{"compound": "LiYMnO4", "space_group": "Pnma", "method": "PBE+U", "net magnetization [μB per atom]": 0.43}
{"compound": "CoPtPdNi", "space_group": "#47", "method": "LAK", "net magnetization [μB per atom]": 0.98}
{"compound": "MnFeB8", "space_group": "#10", "method": "DFT-PBE", "net magnetization [μB per atom]": 0.05}
{"compound": "Hf2WTiO8", "space_group": "Cmm2", "system": "-3.6% uniaxial strain along [001]", "method": "DFT (LDA)", "net magnetization [μB per atom]": 0.00}
{"compound": "CuCr2Se2O10", "space_group": "#12", "method": "PBE+U", "net magnetization [μB per atom]": 0.33}
{"compound": "VTa2NbSe8", "space_group": "#47", "method": "PBE+U", "net magnetization [μB per atom]": 0.18}
{"compound": "KMnSb", "space_group": "#129", "method": "PBE+U", "net magnetization [μB per atom]": 0.00}
{"compound": "SbVSe4", "space_group": "#194", "method": "PBE+D3(BJ)", "net magnetization [μB per atom]": 0.18}
{"compound": "R-phase BiFeO3", "system": "(0001) biaxial strain, ε = -2.25%", "method": "SCAN", "net magnetization [μB per atom]": 0.00, "measured": "BiFeO3 (perovskite): saturation moment per atom 0.01 μB (in a saturating field, 5 K, weak ferromagnetism of canted antiferromagnet, epitaxial film, SQUID magnetometry)"}
{"compound": "BaSrVSnO6", "space_group": "#156", "method": "PBE+U", "net magnetization [μB per atom]": 0.10}
{"compound": "MnTi2SnO6", "space_group": "#146", "method": "DFT-PBEsol", "net magnetization [μB per atom]": 0.50}
{"compound": "BaCrSTe", "space_group": "#25", "method": "DFT-r2SCAN", "net magnetization [μB per atom]": 1.00}
{"compound": "MoCrSi2", "space_group": "P21", "method": "DFT-PBE", "remark": "doubtful", "net magnetization [μB per atom]": 0.33}
{"compound": "Rb3FeF6", "space_group": "#139", "method": "DFT-PBE", "net magnetization [μB per atom]": 0.50}
{"compound": "La2TiGaO6", "space_group": "#123", "system": "under 5 GPa pressure", "method": "DFT-PBE", "net magnetization [μB per atom]": 0.07}
{"compound": "CeRuPO", "space_group": "#129", "system": "under 5 GPa pressure", "method": "DFT-PBE", "net magnetization [μB per atom]": 0.25, "measured": "CeRuPO (tetragonal ZrCuSiAs type, P4/nmm) at ambient pressure: saturation moment per atom 0.3 μB (single crystal, in a saturating field, in the basal plane, magnetization)"}